compound  symmetry  case  measured  theory  remark  theoretical E_gap [eV]
Lu₃InO₄F₄  P1  -  -  GGA-PBEsol  -  2.97
SnGe  P3̄m1  under an applied pressure of 2 GPa  -  GGA-PBEsol  -  0.00
Be₂CdHgTe₄  I4̄  -  -  r²SCAN  -  1.55
Mn4Pd3Pt  P4/mmm  -  -  HISS  not the ground state  0.00
W₅S₆Se₄  Cm  -  -  HSE06+D3(BJ)  -  1.54
YZrAg2  Amm2  -  -  HISS  -  0.00
RuCo₂NiSi₈  P4/mmm  (001) in-plane biaxial strain of +3%  -  HSE  -  0.00
HgGaAlTeS₂Se  P1  -  -  PBEsol+D3(BJ)  -  1.26
CdSnO3  P21/m  -  CdSnO3 (Pnma): optical gap = 3.0 eV (at an unstated temperature)  GW (G₀W₀@HSE06)  -  2.83
CaMg₂AsP  P3̄m1  (2,2) superlattice  -  PBEsol+D3(BJ)  -  1.25
CdMgSSe  P3m1  -  -  AK13  -  2.83
Rh7In  Fm-3m  -  -  HSE  -  0.00